Calculated properties

PET-OMAD-S (machine-learned potential) predicts that Cd4Hg2STe5 (P3m1) (+1% biaxial strain in the (0001) plane) has a lowest q = 0 optical phonon frequency ν_opt (minus sign if imaginary) of 14.55 1/cm.

PBEsol predicts that SrNbSbO₆ (Cm) has a lowest q = 0 optical phonon frequency ν_opt (minus sign if imaginary) of 103.8 1/cm, a mean electronic dielectric constant ε∞ of 3.992 and a direction-averaged n(0) of 1.998.

HISS predicts that NaZnCl₃ (R3̄) (on the lattice of NaMnCl3) has a lowest q = 0 optical phonon frequency ν_opt (minus sign if imaginary) of 53.27 1/cm.

PET-MAD-S 1.6 (machine-learned potential) gives PdCu (C2/m) a lowest q = 0 optical phonon frequency ν_opt (minus sign if imaginary) of 79.18 1/cm.

PET-MAD-S 1.6 (machine-learned potential) gives SrPbF6 (Fm-3m) a lowest q = 0 optical phonon frequency ν_opt (minus sign if imaginary) of -42.02 1/cm.

r2SCAN gives yttrium orthoaluminate (Imma) (-3% uniaxial strain along [100]) a lowest q = 0 optical phonon frequency ν_opt (minus sign if imaginary) of 87.62 1/cm, a mean electronic dielectric constant ε∞ of 3.938 and a direction-averaged n(0) of 1.984. In experiments on unstrained YAlO3 (orthorhombic distorted perovskite (Pbnm), Pnma), the electronic permittivity is 3.677 (single crystal, along a, 300 K, spectroscopic ellipsometry). In experiments on unstrained YAlO3 (perovskite), the refractive index is 1.94 (emission peak 347 nm).

HSEsol predicts that Sc6Al2NO (Fm-3m) has a lowest q = 0 optical phonon frequency ν_opt (minus sign if imaginary) of 128.8 1/cm.

r2SCAN predicts that WPtCd (P4/nmm) (-1.5% biaxial strain in the (001) plane) has a lowest q = 0 optical phonon frequency ν_opt (minus sign if imaginary) of 31.88 1/cm.

MEAM (force field) predicts that MnCoNi₄ (Pmm2) (at 10 GPa) has a lowest q = 0 optical phonon frequency ν_opt (minus sign if imaginary) of 113.4 1/cm.

PBEsol gives CaCd₂Zn₂S₅ (R3m) a lowest q = 0 optical phonon frequency ν_opt (minus sign if imaginary) of 11.14 1/cm.

rev-vdW-DF2 gives AuZnGe (F4̄3m) a lowest q = 0 optical phonon frequency ν_opt (minus sign if imaginary) of 142.5 1/cm.

r2SCAN gives HgSc₂Se₂Te₂ (C2) (+3% biaxial strain in the (001) plane) a lowest q = 0 optical phonon frequency ν_opt (minus sign if imaginary) of 19.15 1/cm, a mean electronic dielectric constant ε∞ of 6.971 and a direction-averaged n(0) of 2.640.

r2SCAN+rVV10 gives tin monoselenide (P3m1) (on the lattice of GeSe) a lowest q = 0 optical phonon frequency ν_opt (minus sign if imaginary) of 154.9 1/cm.

PBEsol predicts that Ca₂CoPt₃ (R3̄m) (remark: not the ground state) has a lowest q = 0 optical phonon frequency ν_opt (minus sign if imaginary) of 80.97 1/cm.

MACE-MPA-0 (machine-learned potential) gives TaRu₃ (P6₃/mmc) a lowest q = 0 optical phonon frequency ν_opt (minus sign if imaginary) of 50.55 1/cm.

PBEsol predicts that RuAl₅ (P2/m) has a lowest q = 0 optical phonon frequency ν_opt (minus sign if imaginary) of 130.7 1/cm.